{"compound": "Hf₃Sc₂O₃", "space_group": "P6₃/mmc", "method": "r2SCAN meta-GGA", "B_0 [GPa]": 165}
{"compound": "CoHPO₃·H₂O", "space_group": "Ama2", "method": "r²SCAN+U+rVV10", "B_0 [GPa]": 33}
{"compound": "β-Ta", "space_group": "P4₂/mnm", "method": "r2SCAN meta-GGA", "B_0 [GPa]": 205, "expt.": "Ta (Im-3m): bulk modulus 200 GPa (300 K)"}
{"compound": "Ga₇MnAg₈O₈SeS₇", "space_group": "P1", "method": "r2SCAN meta-GGA", "B_0 [GPa]": 37}
{"compound": "MgAl7Sb8", "space_group": "F-43m", "method": "r2SCAN meta-GGA", "B_0 [GPa]": 52}
{"compound": "Mo₇MnCa₂Sr₅NaO₃₂", "space_group": "P-4", "method": "r²SCAN+rVV10", "B_0 [GPa]": 74}
{"compound": "Mg2CdF6", "space_group": "Pbcn", "method": "r²SCAN+rVV10", "B_0 [GPa]": 75}
{"compound": "NiCo₃Si₈", "space_group": "Pm-3m", "method": "DFT-LDA", "B_0 [GPa]": 200}
{"compound": "PtInSn", "space_group": "P4/mbm", "method": "r2SCAN meta-GGA", "B_0 [GPa]": 112}
{"compound": "Sc₂SeS", "space_group": "R-3m", "method": "DFT-LDA", "B_0 [GPa]": 106}
{"compound": "Zr₁₀Sc₃YO₂₆", "space_group": "P-1", "method": "r²SCAN+rVV10", "B_0 [GPa]": 220}
{"compound": "MoZrSc₂N₄", "space_group": "Pmmn", "method": "r2SCAN meta-GGA", "B_0 [GPa]": 261}
{"compound": "W₆Ti₄O₂₅", "space_group": "Cmcm", "method": "r2SCAN meta-GGA", "B_0 [GPa]": 89}
{"compound": "Ag2Al2TeS3", "space_group": "C2", "method": "r2SCAN meta-GGA", "B_0 [GPa]": 60}
{"compound": "Li3Ga3SiTe4Se4", "space_group": "P2", "method": "r²SCAN+rVV10", "B_0 [GPa]": 33}
{"compound": "CrMnSrCsN₄", "space_group": "P2₁", "method": "r2SCAN meta-GGA", "B_0 [GPa]": 71}
{"compound": "GaNi₄Sb₃", "space_group": "Pmm2", "method": "r2SCAN meta-GGA", "B_0 [GPa]": 131}
{"compound": "Ti2PSe2", "space_group": "P63/mmc", "method": "r2SCAN meta-GGA", "B_0 [GPa]": 41}
{"compound": "CoYSi₂", "space_group": "Cmcm", "method": "r2SCAN meta-GGA", "B_0 [GPa]": 133}
{"compound": "HfSc₂MgTe₆", "space_group": "C2/m", "method": "r²SCAN+rVV10", "B_0 [GPa]": 33}
{"compound": "Au₁₂YLi₃", "space_group": "Im-3m", "method": "r2SCAN meta-GGA", "B_0 [GPa]": 112}
{"compound": "PbPd₄", "space_group": "I4/m", "method": "r2SCAN meta-GGA", "B_0 [GPa]": 154}
{"compound": "CdP₂H", "space_group": "P2₁/c", "method": "r2SCAN meta-GGA", "B_0 [GPa]": 38}
{"compound": "AlY₂Ge", "space_group": "P2₁/m", "method": "r2SCAN meta-GGA", "B_0 [GPa]": 76}
{"compound": "CoHfGe", "space_group": "Pnma", "method": "r2SCAN meta-GGA", "B_0 [GPa]": 164}
{"compound": "In₄Sr₅", "space_group": "C2/m", "method": "r2SCAN meta-GGA", "B_0 [GPa]": 26}
{"compound": "Mo4PdInN2", "space_group": "P2/m", "method": "r2SCAN meta-GGA", "B_0 [GPa]": 238}
{"compound": "Bi4AuTe3", "space_group": "R-3m", "method": "r²SCAN+D4", "B_0 [GPa]": 34}
{"compound": "layered LiFeO2", "space_group": "R-3m", "method": "r²SCAN+U", "B_0 [GPa]": 131, "expt.": "LiFeO2 (disordered rock salt, Fm-3m): bulk modulus 152.8 GPa (300 K, synchrotron powder XRD)"}
{"compound": "Zr₃Hf₂Ge₅", "space_group": "R-3m", "method": "r2SCAN meta-GGA", "B_0 [GPa]": 118}
{"compound": "CaPbB₂O₆", "space_group": "R-3", "method": "r2SCAN meta-GGA", "B_0 [GPa]": 115}
{"compound": "ZnMg₂O₃", "space_group": "C2/c", "method": "r²SCAN+rVV10", "B_0 [GPa]": 178}